DFT results

1. ZnGeN2 (R3m), +0.75% shear strain between [11-20] and [1-100]: PBE0 calculated minimum direct energy gap 1.006 eV [lab value: unstrained ZnGeN2 (orthorhombic, Pna21): band gap = 3.3 eV (direct)]
2. Bi2ClO4Y (P4/mmm, tetragonal): PBEsol average volume per atom 16.5 Å³/atom [lab value: volume = 16.46 Å³/atom (diffraction)]